Computed values

formula	symmetry	system	theory	remark	result	lab value
tetragonal InLa$_2$Si	#123	-	WC	-	density of states within about 0.2 eV of the Fermi energy 0.687 states/eV per atom; mean Fermi speed 3.766 10⁵ m/s	-
rhombohedral In$_5$N$_2$PAs$_2$	#160	(0001) plane strained biaxially by +2.4%, remaining dimensions unchanged	HSE06	-	density of states within about 0.2 eV of the Fermi energy 0.063 states/eV per atom; energy relative to the unstrained structure 12.73 meV atom⁻¹; half-trace of the in-plane stress tensor (compression negative) 3.640 GPa	-
orthorhombic GaCuCaSr	#38	with the lattice vectors of SrCaPdGa	AM05	-	density of states within about 0.2 eV of the Fermi energy 0.818 states/eV per atom; mean Fermi speed 3.849 10⁵ m/s	-
VMoSb4	Cm	-	r²SCAN+SOC	-	density of states within about 0.2 eV of the Fermi energy 0.474 states/eV per atom	-
Ti2Cd	I4/mmm	on the lattice of Ti2Zn	r²SCAN	-	density of states within about 0.2 eV of the Fermi energy 0.801 states/eV per atom; mean Fermi speed 3.049 10⁵ m/s	-
MoP2	Cmc21	-1.5% uniaxial strain along [100], other dimensions held	LDA	-	density of states within about 0.2 eV of the Fermi energy 0.167 states/eV per atom	-
Mn3Pb	Fm-3m	on the lattice of Mn3Ge	PBEsol	doubtful	density of states within about 0.2 eV of the Fermi energy 0.768 states/eV per atom; mean Fermi speed 2.140 10⁵ m/s; spin polarization P close to the Fermi level 70.26 %; max. atomic spin moment m$_s$ 2.422 μ_B	-
tetragonal Au$_3$Zr$_2$	#129	-	MS-PBEl	-	density of states within about 0.2 eV of the Fermi energy 0.416 states/eV per atom	-
AuCu2Ag	Pmmm	-	LDA	doubtful: the average over energy may be far from the value at the Fermi level itself, and can even change the other way	density of states within about 0.2 eV of the Fermi energy 0.287 states/eV per atom	-
Cu3Au-type Cu$_3$Pd	-	-	r²SCAN	-	density of states within about 0.2 eV of the Fermi energy 0.340 states/eV per atom; Drude ħω_p (rms average over x, y and z) 7.216 eV; orientation-averaged ρλ product 8.007 10⁻¹⁶ Ω m²; ΔE relative to I4/mmm -7.90 meV atom⁻¹	-
orthorhombic AlCuNi	#63	-	HSE06	-	density of states within about 0.2 eV of the Fermi energy 0.214 states/eV per atom; shear modulus (VRH average) 68.82 GPa; polycrystalline Young's modulus (Hill) 179.7 GPa; Poisson's ratio (Hill) 0.306; polycrystalline P-wave velocity 5.941 km s⁻¹; transverse wave speed c$_T$ in a polycrystalline solid 3.142 km s⁻¹	-
Ag3CeBi2	P-3m1	-	HSE06	-	density of states within about 0.2 eV of the Fermi energy 0.020 states/eV per atom; spin polarization P close to the Fermi level -11.83 %; max. atomic spin moment m$_s$ 1.014 μ_B	-
cubic PdRhY$_2$	#225	-	HSEsol	-	density of states within about 0.2 eV of the Fermi energy 0.429 states/eV per atom; mean Fermi speed 7.864 10⁵ m/s	-
ZrPdGe	P-62m	-	PBEsol	-	density of states within about 0.2 eV of the Fermi energy 0.419 states/eV per atom; shear modulus (VRH average) 69.95 GPa; polycrystalline Young's modulus (Hill) 183.8 GPa; c$_{11}$ 240.3 GPa; c$_{12}$ 114.2 GPa; c$_{13}$ 137.2 GPa	-
Ta2CrMn2Fe	C2/m	-	BLYP	-	density of states within about 0.2 eV of the Fermi energy 1.246 states/eV per atom; spin polarization P close to the Fermi level -10.70 %; max. atomic spin moment m$_s$ 1.334 μ_B	-
trigonal Mn$_2$CaP$_2$	#164	[0001] axis strained by +1.5%, remaining dimensions unchanged	PBEsol	-	density of states within about 0.2 eV of the Fermi energy 0.659 states/eV per atom; spin polarization P close to the Fermi level 16.38 %; max. atomic spin moment m$_s$ 1.694 μ_B; energy relative to the unstrained structure 1.986 meV atom⁻¹; tension-positive uniaxial stress 2.630 GPa	Mn2CaP2 (P-3m1): ordered moment 4.2 μB (for Mn, give or take 0.5, at a low temperature, by neutron diffraction, on a single crystal)
tetragonal Au$_3$RhHf$_2$	#99	[110] axis strained by +1%, remaining dimensions unchanged	PBEsol	-	density of states within about 0.2 eV of the Fermi energy 0.447 states/eV per atom; energy relative to the unstrained structure 1.724 meV atom⁻¹; tension-positive uniaxial stress 3.142 GPa	-
Ni2GeSb	P-6m2	-	LDA	doubtful	density of states within about 0.2 eV of the Fermi energy 0.500 states/eV per atom	-
L10 FePt	P4/mmm	at 12 GPa	OFR2	-	density of states within about 0.2 eV of the Fermi energy 0.569 states/eV per atom; mean Fermi speed 5.685 10⁵ m/s; spin polarization P close to the Fermi level -34.04 %; max. atomic spin moment m$_s$ 2.881 μ_B	FePt (P4/mmm): ordered moment 2.8 μB (for Fe, by neutron diffraction, on a bulk sample)
MgAgAs	P4/nmm	on the lattice of MgAgSb	r²SCAN+rVV10	-	density of states within about 0.2 eV of the Fermi energy 0.066 states/eV per atom	-
hexagonal CoNbP	#189	-	r²SCAN	-	density of states within about 0.2 eV of the Fermi energy 0.699 states/eV per atom	-
cubic Mn$_2$CrSi	#225	-	PBEsol+SOC	-	density of states within about 0.2 eV of the Fermi energy 0.891 states/eV per atom	-
monoclinic SbTe$_5$	#10	(001) plane strained biaxially by +3%	PBEsol	-	density of states within about 0.2 eV of the Fermi energy 0.511 states/eV per atom; energy relative to the unstrained structure 6.310 meV atom⁻¹; half-trace of the in-plane stress tensor (compression negative) 1.076 GPa	-
monoclinic Pb$_4$Te$_4$SeS	#10	-	r²SCAN+rVV10	-	density of states within about 0.2 eV of the Fermi energy 0.567 states/eV per atom	-
tetragonal tungsten digermanide	#139	uniaxial strain ∥ [100]: -0.75%	optB88-vdW	-	density of states within about 0.2 eV of the Fermi energy 0.317 states/eV per atom; mean Fermi speed 4.527 10⁵ m/s; energy relative to the unstrained structure 0.707 meV atom⁻¹; tension-positive uniaxial stress -1.946 GPa	-
trigonal Al$_3$Ag$_2$	#164	-	PBEsol	-	density of states within about 0.2 eV of the Fermi energy 0.312 states/eV per atom	-
tetragonal ordered Sn$_{0.5}$Ge$_{3.5}$C	#119	(100) plane strained biaxially by +1%	HSE06	doubtful	density of states within about 0.2 eV of the Fermi energy 0.143 states/eV per atom	-
orthorhombic Al$_4$NiRhRu$_2$	#25	uniaxial strain ∥ [100]: -2%	PBEsol	doubtful: the average over energy may be far from the value at the Fermi level itself, and can even change the other way	density of states within about 0.2 eV of the Fermi energy 0.254 states/eV per atom	-
Y2Pt3Si	R-3m	-	OFR2	-	density of states within about 0.2 eV of the Fermi energy 0.388 states/eV per atom	-
tetragonal CrTa$_3$	#123	with the lattice vectors of Ta$_3$W	r²SCAN	doubtful: the cells may be in different spin or electronic states, so their differences needn't come from the stated change	density of states within about 0.2 eV of the Fermi energy 1.087 states/eV per atom; mean Fermi speed 4.175 10⁵ m/s	-
cubic GaRhHfMg	#216	-	LDA	-	density of states within about 0.2 eV of the Fermi energy 0.484 states/eV per atom; mean Fermi speed 4.613 10⁵ m/s	-
Ca2Pd	I4/mmm	-	SCAN	doubtful	density of states within about 0.2 eV of the Fermi energy 0.556 states/eV per atom	-